When AgInSTe in R3m is calculated with SevenNet-l3i5 (machine-learned potential), the volume is 24.0 Å³/atom.

When ZrTiO4 in Cmmm (+1% biaxial strain in the (001) plane) is calculated with PET-MAD-S 1.6 (machine-learned potential), the volume is 11.8 Å³/atom.

When RhCu3 in Cmme is calculated with PBEsol, the volume is 12.3 Å³/atom.

When δ-WN in P-6m2 is calculated with PBE, the volume is 10.4 Å³/atom. Measurements on WN (P-6m2) find a volume of 10.23 Å³/atom (diffraction).

We ran PBE on YNb in P-6m2 and found that its volume is 23.6 Å³/atom.

When wurtzite AlN in P63mc is calculated with PBE+D3(BJ), the volume is 10.5 Å³/atom. When it is measured, the volume is 10.43 Å³/atom (diffraction).

We ran PBEsol on RuNiGe2 in Pmn21 (at a pressure of 10 GPa) and found that its volume is 13.2 Å³/atom.

We ran PBEsol+U on NaCl-type NdS (-2.4% strain applied along the [001] axis) and found that its volume is 22.3 Å³/atom. Experimentally, unstrained NdS (Fm-3m) has a volume of 23.03 Å³/atom (diffraction).

When Hf2Ta2NbC5 in R-3m (-2% biaxial strain in the (0001) plane) is calculated with PBE, the volume is 11.2 Å³/atom.

When InNbP2Br2 in P2/m is calculated with PBE+D3(BJ), the volume is 24.3 Å³/atom.

When TaWS2Se2 in P3m1 (+3% (0001) biaxial strain) is calculated with PBE+D3(BJ), the volume is 20.3 Å³/atom.

We ran PET-OMat-S (machine-learned potential) on Ta7TiC8 in Pmmm (-0.8% (001) biaxial strain) and found that its volume is 11.0 Å³/atom.